CdHg5Te6 in #156, +1.6% strain along [0001], no Poisson relaxation by DFT (r2SCAN) (remark: without LO-TO splitting) → top optical phonon 141 cm⁻¹
Pd3In2 in #139, keeping the Pd3Al2 lattice by DFT (PBEsol) (remark: without LO-TO splitting) → top optical phonon 242 cm⁻¹
Mg2Pb2SnS5 in #160, +2.4% strain along [0001], no Poisson relaxation by MACE-MPA-0 (machine-learned potential) (remark: without LO-TO splitting) → top optical phonon 287 cm⁻¹
CuBiSe2 in #160 by optB88-vdW (remark: without LO-TO splitting) → top optical phonon 197 cm⁻¹
hexagonal close-packed Al by vdW-DF2 (remark: without LO-TO splitting) → top optical phonon 271 cm⁻¹
K2H6GeO6 in R-3 by DFT (r2SCAN) (remark: without LO-TO splitting) → top optical phonon 3600 cm⁻¹
Cu2ZnSiSSe3 in #8 by DFT (PBEsol) (remark: without LO-TO splitting) → top optical phonon 448 cm⁻¹
C40 CrSi2, -3% (0001) biaxial strain by DFT (PBEsol) (remark: without LO-TO splitting) → top optical phonon 512 cm⁻¹ [measured: unstrained CrSi2 (P6422): highest zone-centre phonon = 456 cm⁻¹ (single crystal, 295 K, circularly polarised Raman)]
Nb6Cr in #12, ε_[100] = -1%, uniaxial by DFT (PBEsol) (remark: without LO-TO splitting) → top optical phonon 237 cm⁻¹
InAl3N3As in #156 by DFT (PBEsol) (remark: without LO-TO splitting) → top optical phonon 721 cm⁻¹
ScNb2Si in P4/mmm, on the lattice of ScNb2Al by DFT (r2SCAN) (remark: without LO-TO splitting) → top optical phonon 315 cm⁻¹
LaZrZnCd in #139 by DFT (PBEsol) (remark: without LO-TO splitting) → top optical phonon 189 cm⁻¹